CuCoPtPd [Pmmm] by PBEsol => density 13.50 g/cm³, mean distance to the nearest neighbour 2.595 Å, lattice constant a 3.529 Å, lattice constant b 3.806 Å, lattice constant c 3.881 Å, mean distance from the Cu site to its 12 nearest neighbours 2.645 Å
TiMoRu₂ [P4/mmm], -1.6% (100) biaxial strain by TPSS (remark: doubtful: the average over energy may be far from the value at the Fermi level itself, and can even change the other way) => density of states within about 0.2 eV of the Fermi level 0.742 states/eV per atom
bismuth dioxide (BiO₂) [C2/c] by GW (G₀W₀@r2SCAN) => computed smallest direct gap 2.370 eV; vs experiment: optical gap 2.0 eV (monoclinic, powder, UV-Vis diffuse reflectance)
Na4ZnP2 [R-3m] by PET-MAD-S 1.6+D3(BJ) (machine-learned potential) => elastic constant C44 5.34 GPa, Poisson's ratio (Hill average) 0.298
Ag₂CdGeTe₄ [I-42m], uniaxially strained by -1.5% along [100] by PBEsol => volume 31.2 Å³/atom
PbNi₂F₆ [P-31m] by SevenNet-l3i5 (machine-learned potential) => lowest optical phonon at the zone centre (negative if imaginary) 81.17 cm⁻¹
Pb₂SnSTeSe [Cm] by r2SCAN => volume 30.1 Å³/atom
Ni₇CuN₂ [P4/mmm] by r2SCAN => density 8.188 g/cm³, mean distance to the nearest neighbour 2.005 Å, lattice constant a 3.708 Å, lattice constant c 7.408 Å, mean distance from the Ni site to its first shell of neighbours 2.233 Å
C₂₄H₁₈N₆ [P-1], at 1.5 gigapascals by r2SCAN+D3(BJ) => volume 8.8 Å³/atom; vs experiment: C24H18N6 (P-1) at ambient pressure: volume 10.20 Å³/atom (298 K, diffraction)
Rb3NaAu2Sb2 [Pm] by SevenNet-0 (machine-learned potential) (remark: doubtful: it relaxed to a cell whose proportions differ from the given one's by over 8%) => lowest optical phonon at the zone centre (negative if imaginary) 26.64 cm⁻¹
Y₃Pd₂In₃ [P-62m], -1.6% (0001) biaxial strain by HSE06 (remark: doubtful) => energy relative to the unstrained cell 4.684 meV/atom
Ga₂STe₂ [C2/m], +1.2% shear deformation between [001] and [010] by LDA => hole mass (harmonic mean over directions) 0.390 m_e
ZnGaAlSe₃Te [P1] by PBEsol => energy of formation -0.61 eV/atom
BaSr2FeO5 [Immm], spins ferromagnetic by WC => density of states within about 0.2 eV of the Fermi level 0.400 states/eV per atom, spin polarisation near the Fermi level -87.97 %
Mn₃Si₂ [R-3m] by PBEsol => lowest optical phonon at the zone centre (negative if imaginary) 150.2 cm⁻¹
La₂Rh [R-3m] by N12 => density of states within about 0.2 eV of the Fermi level 1.206 states/eV per atom, mean Fermi velocity 3.134 10⁵ m/s